Simulation summary

rMS-RPBEl run on VW3S4Te4 in P3m1 finished: net magnetic moment = 0.09 μB/atom
PBEsol+U run on Gd3In5O12 in Ia-3d finished: net magnetic moment = 1.05 μB/atom
HSE06 run on cubic double perovskite Sr2CrTaO6, alternating spin-up and spin-down (001) planes finished: net magnetic moment = 0.00 μB/atom
PBEsol run on PuSi in Pnma finished: net magnetic moment = 2.87 μB/atom; vs experiment: saturation moment per atom = 0.165 μB (saturation magnetisation)